Computed values

Compound; Space group; System; Theory; Result; experiment
CaF2; Fm-3m; +2.4% biaxial strain in the (001) plane; GGA-PBEsol; "density 3.148 g/cm³; mean distance to the nearest neighbour 2.374 Å; shortest distance from Ca to its first shell of neighbours 2.374 Å; longest distance from Ca to its first shell of neighbours 2.374 Å; strain normal to the (001) plane -1.256 %"; unstrained CaF2 (cubic, Fm-3m): density 3.18 g/cm³ (293 K)
SnCu₆Sb; Pmm2; under uniaxial strain of -1.5% in the [001] direction; GGA-PBE; "longest distance from Cu to its first shell of neighbours 3.022 Å; mean transverse strain 0.503 %"; -
MoW₂TaS₈; P3m1; -; PBE+D3(BJ); volume 17.7 Å³/atom; -
NbCrTe₄; -; 2D slab; GGA-PBE; work function 4.66 eV; -
ordered Ge₀.₅Si₀.₅O₂; P2₁; under biaxial strain of +1.6% in the (001) plane, other dimensions fixed; HSE06@PBE; calculated smallest direct gap 6.073 eV; -
NiCr2O4; Fd-3m; -; GGA-PBEsol; volume 9.9 Å³/atom; volume 10.24 Å³/atom (302 K, diffraction)
hcp Mg; P63/mmc; -2.4% biaxial strain in the (11-20) plane; GGA-PBEsol; "lattice constant a 3.130 Å; lattice constant c 5.047 Å; density 1.843 g/cm³; mean distance to the nearest neighbour 3.111 Å; shortest distance from Mg to its first shell of neighbours 3.111 Å; longest distance from Mg to its first shell of neighbours 3.240 Å"; unstrained Mg (hcp, P63/mmc): a = 3.209, c = 5.21 Å (298 K), density 1.738 g/cm³ (293 K)
Cs5RbBr6; P2/m; -1.6% uniaxial strain along [100]; PW91; mean electron mass 0.33 m_e; -
HgTe (mercury(II) telluride); P6₄22; -; Stillinger-Weber (force field); volume 31.3 Å³/atom; HgTe (F-43m): volume 33.70 Å³/atom (diffraction)
GeS (germanium(II) sulfide); -; 2D slab, uniaxial ΔL/L_0 = +1.6% along the in-plane direction orthogonal to a shortest lattice vector; GLLB-SC; hole mass (harmonic mean over directions) 0.223 m_e; -
AlGa₂Sb₃; C2/m; (001) in-plane biaxial strain of -1%; PET-OMat-S (machine-learned potential); volume 23.5 Å³/atom; -
WO3; P-421m; +0.5% uniaxial strain along [110]; HSE06@PBE; calculated smallest direct gap 2.943 eV; unstrained WO3 (P21/c): smallest direct gap 3.5 eV (direct optical gap, photoelectrochemical)
WMoN2I2; P-6m2; -; PBE+D3(BJ); volume 15.9 Å³/atom; -
TaTiC2; P63mc; at 5 GPa; GGA-PBE; volume 12.3 Å³/atom; -
GeSi₁₁; C2; -; r²SCAN; energy of formation 0.00 eV/atom; -
ordered CdSe₀.₂Te₀.₈; R3m; -; GGA-PBE; "hole mass (harmonic mean over directions) 0.117 m_e; shear modulus (Hill average) 13.39 GPa; Young's modulus (Hill average) 35.84 GPa; elastic constant C11 58.23 GPa; elastic constant C12 27.88 GPa"; -